Calculated properties

Task: estimate the HSE result for copper incorporated on the palladium sublattice (Cu(Pd)) in Pd3Se8 (space group R-3) (1 in 9).
Answer: N(E) within ~0.4 eV of EF 0.416 states/eV per atom

Q: What does r²SCAN+SOC give for a neutral vacant bismuth site (Vac(Bi)) in Sc6RuBi2 (space group P-62m) (27-atom cell)?
A: The N(E) within ~0.4 eV of EF is 0.957 states/eV per atom.

Q: What does HSE give for NbWCrN3 (space group Cm)?
A: The N(E) within ~0.4 eV of EF is 0.040 states/eV per atom and the largest local spin magnetic moment μ_spin is 2.947 μ_B.

Q: What does DFT-LDA give for a neutral vacant tungsten site (Vac(W)) (next to 6 Se) in Ta2W2SSe7 (space group P3m1) (48-atom cell)?
A: The N(E) within ~0.4 eV of EF is 0.507 states/eV per atom.

Q: What does optB88-vdW give for FeCo6NiPd (space group Cm)?
A: The N(E) within ~0.4 eV of EF is 1.049 states/eV per atom, the spin polarisation of the electronic states near the Fermi level is -61.74 % and the largest local spin magnetic moment μ_spin is 2.720 μ_B.

Q: What does HSE give for Li8Pb3 (space group C2/m)?
A: The N(E) within ~0.4 eV of EF is 0.196 states/eV per atom.

Q: What does HSE give for Ti substituting for Sc (next to 2 Hf, 9 Sc and 1 Zr) in Sc8Hf2Zr (space group P-1) (1 in 24)?
A: The N(E) within ~0.4 eV of EF is 1.064 states/eV per atom.

Task: estimate the r²SCAN+rVV10 result for iron incorporated on the nickel sublattice (Fe(Ni)) in K2PdNiH6 (space group P-3m1) (1 in 6).
Answer: N(E) within ~0.4 eV of EF 0.105 states/eV per atom, spin polarisation of the electronic states near the Fermi level -21.46 %, total spin magnetic moment of the cell 1.981 μ_B and largest local spin magnetic moment μ_spin 1.547 μ_B

Q: What does OFR2 give for a neutral Pt-on-Au antisite in Sr2Pt3AuSi4 (space group P-4m2) (40-atom cell)?
A: The N(E) within ~0.4 eV of EF is 0.428 states/eV per atom.

Q: What does r²SCAN give for a neutral hydrogen interstitial defect (H(i)) in Sr14CaMg (space group P4/mmm) (32-atom cell)?
A: The N(E) within ~0.4 eV of EF is 1.146 states/eV per atom.

Task: estimate the vdW-DF result for manganese incorporated on the iridium sublattice (Mn(Ir)) in IrCoCu2Al6 (space group P3m1) (1 in 4).
Answer: N(E) within ~0.4 eV of EF 0.367 states/eV per atom

Task: estimate the GGA-PBEsol result for HfPdCuIn (space group F-43m).
Answer: N(E) within ~0.4 eV of EF 0.399 states/eV per atom

Task: estimate the r²SCAN+SOC result for Nb substituting for Sc in ScAg3Al2 (space group P63/mmc) (1 in 6).
Answer: N(E) within ~0.4 eV of EF 0.419 states/eV per atom

Task: estimate the GGA-PBEsol result for NpB2 (space group P6/mmm).
Answer: N(E) within ~0.4 eV of EF 1.036 states/eV per atom and largest local spin magnetic moment μ_spin 1.508 μ_B

Q: What does GGA-PBEsol give for a neutral Ti interstitial in Ti3N (space group R-3c) (32-atom cell)?
A: The N(E) within ~0.4 eV of EF is 0.809 states/eV per atom.

Q: What does HSE give for Ti substituting for Nb (11-fold site) in Nb5Si3 (space group Fmmm) (1 in 20)?
A: The N(E) within ~0.4 eV of EF is 0.300 states/eV per atom.

Task: estimate the r²SCAN result for Ba3Li2ZnCd3Ga6 (space group C2).
Answer: N(E) within ~0.4 eV of EF 0.504 states/eV per atom and excess enthalpy over a mechanical mixture of Imm2 BaZnCdGa2 and Imm2 BaLiCdGa2 -0.390 meV atom⁻¹

Task: estimate the BEEF-vdW result for a neutral vacant indium site (Vac(In)) (8-fold site) in Ag7In6 (space group R-3m) (26-atom cell).
Answer: N(E) within ~0.4 eV of EF 0.358 states/eV per atom

Q: What does vdW-DF-C09 give for VPt4SSe9 (space group P3m1)?
A: The N(E) within ~0.4 eV of EF is 0.324 states/eV per atom, the spin polarisation of the electronic states near the Fermi level is 51.76 % and the largest local spin magnetic moment μ_spin is 1.600 μ_B.

Q: What does DFT-LDA give for CoIr3 (space group Pm-3m)?
A: The N(E) within ~0.4 eV of EF is 1.431 states/eV per atom.

Task: estimate the r²SCAN result for zirconium incorporated on the tantalum sublattice (Zr(Ta)) (site 2 of 4) in Ta4Nb4AsP7 (space group Cm) (1 in 8).
Answer: N(E) within ~0.4 eV of EF 0.300 states/eV per atom

Task: estimate the HSE result for a neutral H interstitial in NbTi5O12 (space group C2/m) (36-atom cell).
Answer: N(E) within ~0.4 eV of EF 0.363 states/eV per atom

Task: estimate the HSE result for URhSn (space group P-62m).
Answer: N(E) within ~0.4 eV of EF 0.282 states/eV per atom, spin polarisation of the electronic states near the Fermi level 30.91 % and largest local spin magnetic moment μ_spin 1.991 μ_B
Measurements on it find an ordered moment of 2.1 μB (for U, neutron scattering).

Q: What does GGA-PBEsol give for a neutral silicon-on-manganese antisite (Si(Mn)) in YMnSi (space group Pnma) (24-atom cell)?
A: The N(E) within ~0.4 eV of EF is 0.807 states/eV per atom, the spin polarisation of the electronic states near the Fermi level is -3.56 %, the total spin magnetic moment of the cell is 3.184 μ_B and the largest local spin magnetic moment μ_spin is 2.849 μ_B.